Calculated properties

Q: What does rev-vdW-DF2 give for ordered Zr<sub>0.25</sub>Ti<sub>0.75</sub>S<sub>0.25</sub>Se<sub>1.75</sub> in Cm, no. 8?
A: The average volume per atom is 22.1 A^3/atom.

Task: estimate the vdW-DF-cx result for Cr<sub>3</sub>Ge in Fm-3m, no. 225.
Answer: DOS near E<sub>F</sub> (about ±0.2 eV) 0.891 states/eV per atom, ⟨v<sub>F</sub>⟩ 2.332 10⁵ m/s, spin polarization around the Fermi energy -26.03 % and maximum site-projected spin moment 1.261 μ_B

Experiment gives C28H24N2O4S4 (P-1) at ambient pressure a volume of 10.78 Å³/atom (296 K, diffraction).
Q: What does r2SCAN+rVV10 give for C<sub>28</sub>H<sub>24</sub>N<sub>2</sub>O<sub>4</sub>S<sub>4</sub> in P-1, no. 2 (at 3 gigapascals)?
A: The average volume per atom is 8.7 A^3/atom.

Q: What does r2SCAN+D3(BJ) give for AsOF in Cc?
A: The average volume per atom is 16.2 A^3/atom.

Q: What does DFT (r2SCAN) give for Ir<sub>3</sub>Se<sub>2</sub>Te<sub>4</sub> in C2/m, no. 12 (uniaxially strained by +1.5% along [100])?
A: The longest center-to-vertex distance in the Te coordination polyhedron is 2.873 Å and the strain averaged over the two transverse directions is -0.470 %.

Measurements on FeVO4 (P-1) find an ordered moment of 4.51 μB (for Fe, the largest of three sites, along the ellipse's major axis, at 2 K, by neutron diffraction).
Q: What does DFT (r2SCAN) give for wolframite-type FeVO<sub>4</sub>?
A: The directionally averaged hole effective mass (harmonic mean) is 0.879 m_0 and the maximum site-projected spin moment is 4.046 μ_B.

Task: estimate the DFT (r2SCAN) result for Al2Fe3Ge in R-3m (remark: not the ground state).
Answer: DOS near E<sub>F</sub> (about ±0.2 eV) 0.389 states/eV per atom, spin polarization around the Fermi energy -16.98 % and maximum site-projected spin moment 1.994 μ_B

Task: estimate the MS-B86bl result for WSeBr2I2 in P1 (remark: doubtful: it includes the strain energy of another functional's geometry).
Answer: formation enthalpy -0.14 eV per atom

Task: estimate the DFT (LDA) result for V<sub>3</sub>NiO<sub>8</sub> in Cm, no. 8 (remark: doubtful: it includes the strain energy of another functional's geometry).
Answer: formation enthalpy -2.42 eV per atom

Q: What does DFT (LDA) give for MoTlF<sub>6</sub> in Fm-3m, no. 225?
A: The DOS near E<sub>F</sub> (about ±0.2 eV) is 1.037 states/eV per atom, the spin polarization around the Fermi energy is 99.75 % and the maximum site-projected spin moment is 0.783 μ_B.

Q: What does r2SCAN+rVV10 give for Zr<sub>2</sub>SnS<sub>4</sub>Te<sub>2</sub> in Cm, no. 8?
A: The formation enthalpy is -1.13 eV per atom.

Q: What does BLYP give for Cs<sub>2</sub>ScCl<sub>5</sub> in P4/mmm, no. 123?
A: The calculated E<sub>g</sub>^dir is 3.540 eV.